compound, space group, case, experiment, functional, remark, calculated E_gap [eV]
ordered ScIn0.5Ga0.5O3, No. 8, Cm order with 57% unlike pairs, -, HSE06, "doubtful: the cells may differ in a second way, such as a distortion that only some of them made, so their differences needn't come from the stated change", 4.32
PbZrO3 (lead(II) zirconate), No. 140, -, -, HSE06@PBE, -, 3.15
ordered Cs0.5Li0.5NbO3, No. 123, -, -, PBEsol, -, 1.39
HfPt3SSe7, No. 6, -, -, optB88-vdW, -, 0.00
ordered Cs0.5Rb0.5Cl0.5I0.5, No. 99, -1.2% biaxial strain in the (001) plane, -, optB88-vdW, -, 4.08
ordered Sr0.5Ca0.5ZrO3, No. 121, -, -, r2SCAN, -, 4.29
TiS2 (titanium disulphide), No. 164, +1.5% biaxial strain in the (0001) plane, "unstrained TiS2 (1T, P-3m1): band gap 0.17 eV", GFN1-xTB (tight binding), doubtful: it relaxed to a cell whose proportions differ from the given one's by over 8%, 0.00
NaCl-type caesium fluoride, -, -, band gap 9.8 eV (NaCl structure), PBE+D3(BJ), -, 5.43
NbW3S7Se, No. 6, "+2% biaxial strain in the (001) plane, other dimensions held", -, LDA, -, 0.00
K2NaGaP2, Ibam, "+3% uniaxial strain along [010], other dimensions held", -, HSE06@PBE, -, 1.83
ordered HgSe0.25Te0.5S0.25, No. 39, -2.25% biaxial strain in the (001) plane, -, PBEsol, -, 0.00
GaAlO3, No. 148, +0.8% biaxial strain in the (0001) plane, "GaAlO3 (alloy, R-3c): band gap 6.45 eV (film, XPS energy-loss onset)", HSE06@PBE, -, 5.35